DFT results

MnO₃Sr₂ [Immm], uniaxially strained by +1% along [010], zero transverse strain by SevenNet-0 (machine-learned potential) -> lowest ω_opt(Γ) (< 0 if imaginary) 68.40 1/cm
Cu₂SbSn [R3̄m] by GGA-PBEsol -> mean atomic volume 19.0 A^3/atom
Ca₂GeO₆Si [Fm3̄m] by MS0 -> ΔE_f -2.67 eV/atom
α-Ti, (101̄0) in-plane biaxial strain of -1.2% by GFN1-xTB (tight binding) -> mean atomic volume 18.0 A^3/atom [experiment: unstrained Ti (P63/mmc): volume = 17.66 Å³/atom (diffraction)]
In2SbTe [P4/mmm] by HSE (remark: without LO-TO splitting) -> highest-frequency Γ mode without LO–TO splitting 136 1/cm
Mg2PdAl [P63/mmc] by GGA-PBEsol -> mean atomic volume 17.8 A^3/atom
Ta2Pt [I4/mcm] by r²SCAN -> electronic density of states near the Fermi level (within about 0.2 eV) 0.634 states/eV per atom, ħω_p (directional average) 3.607 eV, unscreened plasma energy in the basal plane 3.479 eV, Drude ħω_p (c-axis component) 3.850 eV, ρ_0λ averaged over transport directions 15.53 10⁻¹⁶ Ω m², (ρλ)_ab 16.93 10⁻¹⁶ Ω m²
CsRbGeBr4 [I4mm] by LDA (VWN) -> hole effective mass (harmonic mean over directions) 0.167 m_0
As₃CdGeIn₂Sb [Cm], +0.75% uniaxial deformation along [010] by GGA-PBEsol -> strain energy 0.324 meV/atom, axial stress under uniaxial loading (tensile positive) 0.492 GPa
K4CdAs2 [R-3m] by DFT-LDA -> ΔE_f -0.43 eV/atom
LiSTeY [P3m1] by r²SCAN -> ΔE_f -1.83 eV/atom
AlInSc [F4̄3m] by GGA-PBEsol -> bulk modulus B 65 GPa
B₂Cr [P6₃/mmc] by r²SCAN -> electronic density of states near the Fermi level (within about 0.4 eV) 0.354 states/eV per atom
AsCaNaO₄ [I4̄] by PBEsol+U -> relative permittivity ε_r (electronic contribution, averaged over directions) 2.521, orientationally averaged refractive index in the long-wavelength limit 1.588, extraordinary minus ordinary refractive index 0.069
Pb₄SSe₂Te [P4/mmm] by r²SCAN -> ΔE_f -0.61 eV/atom
Hg₄PbS₄Sn₃ [P3m1] by GGA-PBEsol -> Voigt–Reuss–Hill shear modulus 11.01 GPa, VRH-averaged elastic modulus E 29.28 GPa, elastic stiffness coefficient c11 46.33 GPa, elastic stiffness coefficient c12 14.76 GPa, elastic stiffness coefficient c13 24.64 GPa, elastic stiffness coefficient c33 36.72 GPa
Y4S3O4 [Amm2] by GGA-PBEsol -> total (electronic + ionic) dielectric constant 17.9
InN₆Sc₄Y [P3m1] by DD-r²SCANH -> calculated minimum direct energy gap 2.242 eV
Ba4Hf3O10 [I4/mmm] by DD-r²SCANH+SOC -> calculated energy gap 6.18 eV
Ge₂O₃ [R3̄] by DFT-LDA -> bulk modulus B 56 GPa
AsBa₂KO₅ [Immm] by r²SCAN (remark: doubtful) -> hole effective mass (harmonic mean over directions) 2.413 m_0
In₂Sr [I4₁/amd] by HSE -> ΔE_f -0.44 eV/atom
B4P3Sb [Amm2], -0.75% uniaxial strain along [001] by HSE -> calculated energy gap 1.09 eV
AgGaY₄ [P4/mmm] by r²SCAN -> electronic density of states near the Fermi level (within about 0.2 eV) 1.190 states/eV per atom, ħω_p (directional average) 2.787 eV, unscreened plasma energy in the basal plane 3.091 eV, Drude ħω_p (c-axis component) 2.048 eV, ρ_0λ averaged over transport directions 18.39 10⁻¹⁶ Ω m², (ρλ)_ab 15.30 10⁻¹⁶ Ω m²
Cd₄HgSe₆Zn [P1] by GAM (remark: doubtful: the gap is so narrow that the bands may be inverted) -> electron effective mass 0.03 m_0
Cu3O [P6322] by HSE -> lowest ω_opt(Γ) (< 0 if imaginary) 77.59 1/cm
BiGe₂SbTe₅ [Cm] by mBJ (remark: doubtful: the gap is so narrow that the bands may be crossed or inverted) -> calculated energy gap 0.06 eV
Co₂Ni₄Pt₃ [C2/m] by r²SCAN+rVV10 -> ΔE_f -0.03 eV/atom
Ga₂HfW₅ [P4̄m2] by HSE -> mean atomic volume 15.9 A^3/atom
tungstenite (S₂W) [P6₃/mmc], -3% uniaxial deformation along [11̄00] by HSE06+D3(BJ) -> calculated minimum direct energy gap 2.418 eV [experiment: unstrained S2W (P63/mmc): smallest direct gap = 1.98 eV (300 K, A exciton transition energy, exciton binding not added)]
PtAgCu [P3m1] by HSE -> mean atomic volume 14.9 A^3/atom
Ca₂O₄Sn [Pbam] by mBJ -> calculated minimum direct energy gap 4.826 eV [experiment: band gap = 5.05 eV]